Simulation summary

compound & symmetry & case & functional & remark & calculated energy gap [eV] & observed \\
\hline
monoclinic Sc2GaAlN4 & Cm, No. 8 & (001) biaxial strain, ε = -1.5% & DFT (PBE) & - & 1.09 & - \\
monoclinic ordered In0.5Ga1.5O3 & Cm, No. 8 & - & HSEsol & - & 2.91 & In0.5Ga1.5O3 (alloy): band gap 4.55 eV (PLD film) \\
Ba2AlTaO6 & P4/mmm & - & WC & - & 0.92 & - \\
monoclinic TiV3O8 & C2/m, No. 12 & strained +0.75% in shear between [100] and [010] & MS2 & - & 0.00 & - \\
rhombohedral LaBiAl2O6 & R32, No. 155 & - & DFT-LDA & - & 2.57 & - \\
tetragonal PbSnSeTe & P4/mmm, No. 123 & +2% [110] uniaxial strain & DFT (PBEsol) & - & 0.00 & - \\
HfTi3N4 & P4/mmm & - & DFT-LDA & - & 0.00 & - \\
tetragonal BVO4 & I-4, No. 82 & -0.8% [110] uniaxial strain & DFT (PBEsol) & - & 2.91 & - \\
trigonal MgGeN2 & P3m1, No. 156 & - & DFT (PBE) & - & 0.27 & MgGeN2 (Pna21): band gap 4.28 eV (film, optical transmittance) \\
monoclinic ordered Si0.125Ge0.875 & Cm, No. 8 & +2% (010) biaxial strain, out-of-plane dimension fixed & r2SCAN meta-GGA & doubtful: the gap is so narrow that the bands may be crossed or inverted & 0.02 & - \\
tetragonal Sn2GeSiTe8 & P-42m, No. 111 & - & DFT-LDA & - & 0.00 & - \\
Ag3Cu3Sn2 & Pmm2 & +1.5% biaxial strain in the (100) plane & DFT (PBEsol) & - & 0.00 & - \\
pyrochlore Cd2Ta2O7 & - & +1% [110] uniaxial strain & WC & - & 1.95 & unstrained Cd2Ta2O7 (Fd-3m): band gap 3.35 eV \\
tetragonal CPb3 & P-4m2, No. 115 & - & DFT (PBE) & - & 0.00 & - \\
orthorhombic ordered SnS0.25Se0.75 & Pmm2, No. 25 & at the lattice parameters of Zn4SSe3 & DFT-LDA & - & 0.00 & unstrained SnS0.25Se0.75 (alloy, Pnma): band gap 0.99 eV (77 K) \\
L12 FeNi3 & - & - & WC & - & 0.00 & - \\
trigonal FeI2 & P-3m1, No. 164 & +2% [11-20] uniaxial strain & r2SCAN+rVV10 & - & 0.00 & - \\
tetragonal Na2SrGeS4 & I-42m, No. 121 & +1.5% [001] uniaxial strain & rVV10 & - & 2.43 & unstrained Na2SrGeS4 (R3c): band gap 3.8 eV (powder, optical absorption edge) \\
tetragonal CsKAgInCl6 & P4/nmm, No. 129 & - & r2SCAN meta-GGA & - & 1.40 & - \\
cubic ZnS & - & (001) biaxial strain, ε = +1.6% & GW (G0W0 from PBE) & - & 3.20 & unstrained ZnS (β, zincblende, F-43m): band gap 3.84 eV \\
orthorhombic ordered Hf0.5Ti0.5Ge & Pmma, No. 51 & - & r2SCAN+rVV10 & - & 0.00 & - \\
BiScAl2O6 & R3 & - & HSE06 hybrid DFT & - & 4.13 & - \\
Ga3AlP3As & R3m & +2% biaxial strain in the (0001) plane & DFT-LDA & - & 0.96 & - \\
orthorhombic ordered Ga0.125Al0.875N & Pmm2, No. 25 & - & HSE06 hybrid DFT & - & 4.46 & - \\